First-principles data

K4Fe2O5 [P21/c]
functional: Meep, on r²SCAN with the gap of HSE06
wire-grid polarisation extinction ratio for 248 nm light: 7.7 dB
WGP transmittance at 248 nm: 75 %

BaTa7O9 [P4/mmm]
functional: Ziman's formula (on r²SCAN's electron-phonon coupling, with PBEsol's spin-orbit correction)
(1/ρ)(dρ/dT) of the phonon-limited resistivity at room temperature in r2SCAN with any SOC correction: 0.397 % per K

Zn2TeO5 [C2/c]
functional: DFT-r2SCAN
E_form: -1.37 eV/atom

Dy2ZrS5 [Pnma], temperature: 300, mass of: Zr, mass: 178.5
functional: Boltzmann equation in r²SCAN, with Zr's mass set to 178.5
Tr(κ_ph)/3 at room temperature from the phonon Boltzmann equation at the r2SCAN level, with one atomic species assigned a different mass: 3.10 W/(m·K)
r2SCAN Boltzmann-transport lattice thermal conductivity κ_l along the best-conducting direction at room temperature after mass substitution on one element: 3.39 W/(m·K)
minimum over directions of the lattice thermal conductivity κ_l at room temperature from r2SCAN Boltzmann transport with mass substitution on one element: 2.53 W/(m·K)
κ_L,max/κ_L,min at room temperature (r²SCAN, BTE, mass of one element modified): 1.34
orientationally averaged lattice thermal conductivity κ_l at room temperature with monoisotopic elements and mass substitution on one species (Peierls–Boltzmann equation, r2SCAN): 3.13 W/(m·K)
average frequency-normalised phonon broadening at room temperature from Boltzmann transport in r2SCAN with a modified mass for one element: 1.91 %

CsLuCdTe3 [Cmcm]
functional: DFT-HSE06
calculated band gap E_g: 2.27 eV

FeTi2O2(PO4)2 [P21/c], element: Fe
functional: PBEsol+U+V (U and V by linear response)
maximum atomic moment m_max within PBEsol+U+V: 3.47 Bohr magnetons

Ti2FeSi2 [C2/m]
functional: DFT-r2SCAN
volume per atom: 14.0 Å³ per atom

mullite-type Bi2Ga4O9
functional: DFT-HSE06
calculated minimum direct band gap: 4.28 eV
observed: band gap 2.75 eV (powder)

Ti4Zn2O [C2/m]
functional: DFT-r2SCAN
hyperbolic bandwidth: 0.00 eV
chroma C*: 3
CIELAB L*: 76.5
CIELAB red–green component: 1
CIE b*: 3
minimum plasma frequency over polarization directions: 2.04 eV

Ti6O [P-31m]
functional: DFT-r2SCAN
modulus of elasticity in shear: 70 GPa
elastic modulus: 181 GPa

Rb3Au3P2 [R-3m]
functional: a model fitted to full electron-phonon transport (PBEsol, on bands fitted to HSE06's, with spin-orbit coupling)
maximum p-type power factor (direction-averaged, from a model fitted to full matrix elements): 4.3 μW/(cm K²)

Nb2BN [Cmcm]
functional: DFT-r2SCAN
net magnetization: 0.00 μB per atom